Computed values

Measurements on MnSi (P213) find a volume of 11.82 Å³/atom (diffraction). With revTPSS, we obtain for B20 manganese silicide in P2$_1$3 a cell volume per atom of 11.2 Å³/atom.